AlTaO4 [#115] | r2SCAN meta-GGA | calculated band gap: 3.4 eV
Zn6S5Se [#156], biaxial ε∥ = +1.5%, (0001) plane | PET-OMat-S (machine-learned potential) | elastic strain energy: 4.000 meV atom⁻¹ | average of the two in-plane principal stresses (tension taken as positive): 2.006 GPa
YGa2N3 [#8] | DFT (PBE) | hole effective mass (harmonic mean over directions): 2.453 m₀
Hf2ZrCN2 [C2], C2 order | PET-OMat-S (machine-learned potential) | formation energy per atom: -1.6 eV per atom
Ga4Se3S [#156] | PBE+D3(BJ) | effective mass of electrons: 0.13 m₀
Ag11CuSn4 [#6], -3% biaxial strain parallel to (001), zero out-of-plane strain | DFT (PBE) (remark: doubtful: the k-mesh, or the interpolation on it, may be too coarse) | density of electronic states g(E) within roughly 0.4 eV on either side of the Fermi level: 0.250 states/eV per atom
Al2O3 [#160], ε_[0001] = +1.6%, uniaxial | PET-MAD-S 1.6+D3(BJ) (machine-learned potential) | volume per atom: 9 Å³ per atom [measured: unstrained Al2O3 (R-3c): volume = 8.50 Å³/atom (diffraction)]
SmMn2Si2 [#139], biaxial ε∥ = -2%, (001) plane | DFT (PBEsol) | volume per atom: 15 Å³ per atom
GaAl3B2As6 [#8] | DFT-LDA | effective mass of electrons: 0.22 m₀
W3VS5Se3 [#156] | r2SCAN meta-GGA | density of electronic states g(E) within roughly 0.4 eV on either side of the Fermi level: 0.118 states/eV per atom | spin polarization P close to the Fermi level: -35.55 % | largest local magnetic moment (spin contribution): 1.025 μB
W3MoO12 [#8], under 2.5 GPa | DFT (PBEsol) | volume per atom: 14 Å³ per atom
Ba3Si6N2O12 [#147], ε_[1-100] = +2%, uniaxial | HSE06@PBE | calculated band gap: 6.3 eV [measured: unstrained Ba3Si6N2O12 (P-3): optical gap = 5.25 eV (powder, Tauc plot with exponent 1/2, diffuse reflectance)]
β-V2N, ε_[11-20] = -1%, uniaxial | revPBE | density of electronic states g(E) within roughly 0.2 eV on either side of the Fermi level: 0.534 states/eV per atom
KLaTi2O6 [#38], +1% biaxial strain parallel to (001), zero out-of-plane strain | PET-OMAD-S (machine-learned potential) | elastic strain energy: 2.767 meV atom⁻¹ | average of the two in-plane principal stresses (tension taken as positive): 3.637 GPa
rock-salt CuCl | DFT (PBEsol) | calculated band gap: 0.4 eV [measured: CuCl (F-43m): band gap = 3.4 eV (0 K)]
Li2BiSbO6 [#146], fixed Li2BiAsO6 cell | DFT (PBEsol) | average nearest-neighbour interatomic distance: 1.995 angstrom | average nearest-neighbor distance at the 6-coordinate Sb site: 1.996 angstrom
ZrTe2 [#164], biaxial ε∥ = +2.25%, (0001) plane | PBE+D3(BJ) | calculated band gap: 0.0 eV
AgCuHgI4 [#16] | DFT (PBE) | volume per atom: 38 Å³ per atom
rutile TiO2 [P42/mnm], -0.75% biaxial strain in the (001) plane | DFT (PBE) | lowest optical phonon frequency at Γ (imaginary shown as negative): -83.95 cm^-1
Hf4SnO10 [#12] | DFT (PBE) | effective mass of electrons: 2.51 m₀
Mn2AsBr [#156] | rVV10 (remark: doubtful: differences from other cells or methods may come from unequal k-meshes, smearings or other settings) | largest local magnetic moment (spin contribution): 3.518 μB
Ni4Si3Ge [Pm] | GFN1-xTB (tight binding) (remark: doubtful: it relaxed to a cell whose proportions differ from the given one's by over 8%; without LO-TO splitting) | highest optical phonon frequency at Γ: 295 cm^-1
Li2TaNbO6 [R-3] | DFT-LDA | volume per atom: 10 Å³ per atom
zinc-blende GaN | DFT (PBE) | aggregate compressional wave velocity VP: 7.221 km s⁻¹ | speed of sound (shear waves, polycrystal): 4.164 km s⁻¹ | θD from elastic constants: 605.2 K [measured: GaN (P63mc): transverse speed of sound = 4.444 km/s (single crystal, average of measured single-crystal elastic constants); GaN (wurtzite, P63mc): longitudinal speed of sound = 8 km/s, Debye temperature = 600 K]